DFT results

rhombohedral In(OH)₃ (space group R3̄), geometry: r2SCAN by HISS → calculated direct gap E_g^dir 5.78 eV [experiment: In(OH)3 (Im-3): band gap 5.17 eV]
B2 MgAg (space group Pm3̄m) by BLYP → isotropic shear modulus 23.4 GPa, Young's modulus (isotropic average) 61.7 GPa, isotropic Poisson ratio ν 0.319, elastic stiffness constant C11 72.3 GPa, elastic stiffness constant C12 49.2 GPa, elastic stiffness constant C13 49.2 GPa [experiment: C11 83.8 GPa (single crystal, 300 K, ultrasonic pulse-echo), C12 56.35 GPa (beta', single crystal, 300 K)]
cubic RbBH₄ (space group F4̄3m) by DFT-r2SCAN → length of lattice vector a 6.941 Å
monoclinic CuCd(SeO₃)₂ (space group P2₁/c) by DFT-r2SCAN → ΔH_f -0.96 eV/atom
α-Sb₅O₇I by HSEsol → ΔH_f -1.23 eV/atom
ilmenite FeTiO3 (space group R-3) by BLYP → ΔH_f -2.34 eV/atom [experiment: formation enthalpy -1231.9 kJ/mol (ilmenite, 298.15 K)]
rutile FeF₂ by DFT-r2SCAN → B_0 108 GPa [experiment: bulk modulus 100 GPa (rutile, single crystal, 298 K, isothermal, K' fixed at 4.65, X-ray diffraction compression)]
defect chalcopyrite HgGa₂Se₄ by revTPSS → ΔH_f -0.50 eV/atom
monoclinic Na₆Si₃OS₈ (space group P2₁/c) by MS2 → length of lattice vector a 6.792 Å, b lattice parameter 14.294 Å, c 17.440 Å, β 111.92 degrees
B1 PbTe by r2SCANh → mean atomic volume 34.7 Å³ per atom [experiment: volume 29.18 Å³/atom (diffraction)]
tetragonal CsO₂ by r2SCANh → calculated VBM–CBM gap 1.68 eV
orthorhombic Cr₃B₄ (space group Immm) by revTPSS → mean atomic volume 7.8 Å³ per atom [experiment: volume 8.20 Å³/atom (diffraction)]
CdI2-type GeI2 (space group P-3m1) by PBE0 → ΔH_f -0.33 eV/atom [experiment: formation enthalpy -92 kJ/mol (298 K)]
tetragonal K₂ZnSn₂Se₆ (space group P4/ncc) by optB88-vdW → length of lattice vector a 8.194 Å, c 19.803 Å [experiment: a = 8.151, c = 19.57 Å (293 K, diffraction)]
tetragonal CsAuI₃ perovskite (space group I4/mmm) by optB88-vdW → ΔH_f -0.76 eV/atom
monoclinic Bi₂Mo₃O₁₂ (space group P2₁/c) by r2SCAN+D3 (remark: D3 may have made this false) → ΔH_f -1.92 eV/atom
Hg7InS6Cl5 (space group P-1), on the r2SCAN+rVV10 structure by LC-ωPBE → calculated VBM–CBM gap 7.46 eV [experiment: Hg7InS6Cl5 (triclinic): band gap 2.54 eV]
MgAl₂O₄ spinel by DFT-r2SCAN → cohesion energy 6.15 eV/atom [experiment: cohesive energy 6.101 eV per atom]
CdSb (space group Pbca) by PBE0 → isotropic shear modulus 23.1 GPa, Young's modulus (isotropic average) 59.5 GPa, isotropic Poisson ratio ν 0.285, elastic stiffness constant C11 71.5 GPa, elastic stiffness constant C12 33.7 GPa, elastic stiffness constant C13 27.1 GPa
beta-Ga₂O₃ by revTPSS → isotropic shear modulus 68.8 GPa, Young's modulus (isotropic average) 181 GPa, isotropic Poisson ratio ν 0.317, elastic stiffness constant C11 208 GPa, elastic stiffness constant C12 111 GPa, elastic stiffness constant C13 134 GPa [experiment: shear modulus 88 GPa (β, Voigt average from measured single-crystal stiffnesses), Young's modulus 228 GPa (β, Voigt average from measured single-crystal stiffnesses), Poisson's ratio 0.295 (β, single crystal)]
YbAl2 (space group Fd-3m) by rVV10 → length of lattice vector a 7.845 Å [experiment: a = 7.877 Å (Cu2Mg type)]
half-Heusler ZrCoSb by PBE+U → length of lattice vector a 6.091 Å [experiment: a = 6.068 Å (half-Heusler)]
brucite Mg(OH)2 (space group P-3m1) by r2SCANh → calculated direct gap E_g^dir 6.16 eV
orthorhombic GdScO₃ (space group Pnma) by vdW-DF-cx → calculated direct gap E_g^dir 3.37 eV